Computed values

PET-OMat-S (machine-learned potential) predicts that Ag3Cu3Sn2 (R3m) has a single-crystal elastic constant C11 of 126.3 GPa, a single-crystal elastic constant C12 of 81.93 GPa, a single-crystal elastic constant C13 of 66.24 GPa, a single-crystal elastic constant C33 of 140.4 GPa and a single-crystal elastic constant C44 of 10.28 GPa.
PET-MAD-S 1.6 (machine-learned potential) gives Ni<sub>3</sub>InSnS<sub>2</sub> (R-3m) (biaxial ε<sub>∥</sub> = +0.75%, (0001) plane) a strain energy of 0.772 meV/atom and a mean biaxial stress (tension positive) of 1.011 GPa.
GGA-PBEsol gives CsNaPo (P4/nmm) an average volume per atom of 41.6 Å³ per atom.
Measurements on Mn3WO6 (R-3) find a volume of 11.96 Å³/atom (diffraction). PET-OMat-S (machine-learned potential) gives Mn<sub>3</sub>WO<sub>6</sub> (R-3) (remark: not the ground state) an average volume per atom of 12.6 Å³ per atom.
BLYP gives Na<sub>2</sub>Fe<sub>2</sub>OSe<sub>2</sub> (I4/mmm) (two-up, two-down spin sequence) a magnetic moment of 0.00 Bohr magnetons per atom.
LDA gives SnZn<sub>2</sub>F<sub>6</sub> (P-62m) (remark: doubtful) a hole effective mass m<sub>h</sub>* harmonically averaged over directions of 2.401 m_e.
r²SCAN gives TaVIr<sub>2</sub> (P4/mmm) (P4/mmm site ordering, fraction of unlike pairs = 0%) a lattice parameter a of 2.824 angstrom, a cell parameter along the c axis of 7.412 angstrom, a volumetric mass density of 17.31 g cm⁻³ and a ⟨d<sub>NN</sub>⟩ of 2.675 angstrom.
HSE predicts that Pb<sub>5</sub>Hf<sub>3</sub>Ti<sub>2</sub>O<sub>15</sub> (R3m) (P = 5 GPa) has a relative volume variation of -3.242 %.
PBEsol+D3(BJ) predicts that Ca<sub>2</sub>HgO<sub>3</sub> (P-3m1) (remark: doubtful: the cell is unstable against strain in DFT) has a bulk modulus of 129 GPa.
r²SCAN predicts that NbMoIr<sub>6</sub> (P-6m2) (uniaxial strain ∥ [1-100]: +0.8%) has a strain energy of 1.489 meV/atom and a uniaxial stress σ (positive in tension) of 4.180 GPa.
PET-OMAD-S (machine-learned potential) predicts that L12 TiPt<sub>3</sub> (uniaxial strain ∥ [001]: +0.5%) has a strain energy of 0.278 meV/atom and a uniaxial stress σ (positive in tension) of 1.198 GPa.
HSE12s predicts that CdHg<sub>2</sub>Zn<sub>2</sub>S<sub>5</sub> (C222<sub>1</sub>) has a calculated band gap of 1.59 eV.
GGA-PBEsol gives Cu<sub>2</sub>Cr<sub>3</sub>TaS<sub>8</sub> (R-3m) (moments aligned in the same direction) a lattice parameter a of 7.024 angstrom, a cell parameter along the c axis of 16.41 angstrom, a volumetric mass density of 5.121 g cm⁻³ and a ⟨d<sub>NN</sub>⟩ of 2.266 angstrom.
r2SCAN-L predicts that TiFePt<sub>2</sub> (I4/mmm) has a density of states within about 0.2 eV of the Fermi energy of 0.552 states/eV per atom, an average v<sub>F</sub> of 4.296 10⁵ m/s, a spin polarization near E<sub>F</sub> of -23.56 % and a largest local magnetic moment (spin contribution) of 2.776 μB.
PBE0 gives BaSc<sub>4</sub>O<sub>7</sub> (Pmn2<sub>1</sub>) (using the BaGa<sub>4</sub>O<sub>7</sub> cell parameters) a strong-absorption onset (α = 10 μm⁻¹) of 7.100 eV, a R at 589 nm of 9.236 %, a real refractive index (589 nm) of 1.873, a k (589 nm) of 0.000, a real refractive index (193 nm) of 2.278 and a k (193 nm) of 0.000.
HSE06+D3(BJ) gives HfSnPtSe6 (R3) (at 1 GPa) a calculated E<sub>g</sub> (direct) of 1.783 eV.
AM05 predicts that LiSc2BiO6 (R3) (-2.25% biaxial strain in the (0001) plane, other dimensions held) (remark: doubtful) has a CBM effective mass of 1.37 m_e.
r²SCAN gives AlNiO<sub>3</sub> (R3c) an enthalpy of formation of -2.21 eV per atom.
HSE gives Ti10Zn8AlGa (I4/mmm) a calculated band gap of 0.00 eV.
HSE06@PBE gives defect chalcopyrite CdAl<sub>2</sub>Te<sub>4</sub> a calculated band gap of 2.39 eV.
r²SCAN gives Cu<sub>2</sub>SiSe<sub>3</sub> (Cm) an average volume per atom of 20.7 Å³ per atom.
GGA-PBEsol predicts that InGaAlP<sub>3</sub> (I4mm) has an average volume per atom of 18.9 Å³ per atom.
r²SCAN gives Ru6CoCu (Pm-3) a density of states within about 0.2 eV of the Fermi energy of 1.269 states/eV per atom, a spin polarization near E<sub>F</sub> of 7.11 % and a largest local magnetic moment (spin contribution) of 1.875 μB.
PBEsol+DMFT gives TaTiPtAl<sub>3</sub> (P-6m2) a calculated band gap of 0.00 eV.